AgTaO3 (R-3c, no. 167) | MACE-MPA-0 (machine-learned potential) | volume per atom: 13 Å^3/atom [experiment: AgTaO3 (R3c): volume = 12.10 Å³/atom (diffraction)]
face-centered cubic Pd | WC | volume per atom: 15 Å^3/atom [experiment: volume = 14.75 Å³/atom (diffraction)]
Al2InGaTeSe3 (Cm, no. 8) | r2SCAN+D3(BJ)-ATM | volume per atom: 28 Å^3/atom
Zr2NbN3 (P-3m1, no. 164) | DFT-PBEsol | volume per atom: 11 Å^3/atom
MoReS4 (Pm, no. 6) | vdW-DF-cx | volume per atom: 17 Å^3/atom
Hf4WC5 (Immm, no. 71) | DFT-PBEsol | volume per atom: 12 Å^3/atom
ordered Mg0.25Zn0.75F2 (Immm, no. 71) | DFT-r2SCAN | volume per atom: 11 Å^3/atom
Li2AgAl (F-43m) | PET-OMat-S (machine-learned potential) | volume per atom: 16 Å^3/atom [experiment: volume = 16.00 Å³/atom (diffraction)]